DFT results

compound & symmetry & system & experiment & theory & result \\
\hline
Li$_{2}$TiCl$_{6}$ & R$\bar{3}$, No. 148 & - & - & HSE06+D3 & ρ 2.333 g/cm^3; mean NN distance 2.380 Å; a 6.187 Å; c-axis length 17.68 Å; average nearest-neighbor distance at the 6-coordinate Ti site 2.338 Å \\
half-Heusler CuMgBi & - & at 3 GPa & - & CHGNet 0.3.0 (machine-learned potential) & cell volume per atom 21.3 Å^3/atom \\
wurtzite InN & P63mc & - & volume = 15.39 Å³/atom (diffraction) & PBEsol & cell volume per atom 15.5 Å^3/atom \\
CrAg5 & Cmmm & - & - & r2SCAN & mean density of states in a window of roughly ±0.2 eV centred on E$_{F}$ 0.289 states/eV per atom; electron spin polarization in an energy window around E$_{F}$ -10.79 %; Hill-averaged shear modulus G$_{H}$ 32.67 GPa; aggregate Young's modulus Y (VRH) 88.30 GPa; maximum local spin moment 4.138 μ_B; Poisson's ratio ν$_{H}$ in the Hill approximation 0.351 \\
Ru₂WNbTa₂ & Cmmm & -3% strain applied along the [001] axis & - & HSE06 & cell volume per atom 15.7 Å^3/atom \\
IrLiSe₂ & R-3m & (11-20) in-plane biaxial strain of +3% & - & PBEsol & strain energy 10.62 meV/atom; average in-plane stress (tensile positive) 3.023 GPa \\
ZrMoN & P4/nmm, No. 129 & - & - & r2SCAN & a 3.217 Å; c-axis length 7.805 Å; ρ 8.273 g/cm^3; mean NN distance 2.221 Å \\
rhenium nitride tetrachloride & I4, No. 79 & at 6 GPa & - & rVV10 & cell volume per atom 19.1 Å^3/atom \\